Calculated properties

| crystal | symmetry | system | theory | remark | result | experiment |
|---|---|---|---|---|---|---|
| ilmenite-type magnesium metagermanate | - | +1% uniaxial strain along [0001] | PET-OMat-S (machine-learned potential) | - | volume 10.2 Å³ per atom | unstrained MgGeO3 (R-3): volume = 9.67 Å³/atom (diffraction) |
| SnGe | C2/m | - | HSE06 | doubtful: it includes the strain energy of another functional's geometry | energy of formation 0.24 eV per atom | - |
| ordered KZnAs0.5Sb0.5 | P-6m2, #187 | - | GAM | - | volume 31.8 Å³ per atom | - |
| Al3As2Sb | P3m1, #156 | - | mTASK | - | mean electron mass 0.32 electron masses | - |
| MoPt2 | Immm, #71 | - | BEEF-vdW | without LO-TO splitting | top optical phonon 172 cm⁻¹ | - |
| Y2Se2Te | P-3m1 | on the lattice of Y2S2Te | PBEsol | without LO-TO splitting | top optical phonon 224 cm⁻¹ | - |
| LaInOTe2 | Pca21, #29 | on the lattice of LaGaOTe2 | MACE-MPA-0 (machine-learned potential) | - | highest zone-centre vibration of the computed cell 447.3 cm⁻¹ | - |
| Ga3PO7 | R3m, #160 | - | SevenNet-0 (machine-learned potential) | - | volume 11.5 Å³ per atom | volume = 11.06 Å³/atom (293 K, diffraction) |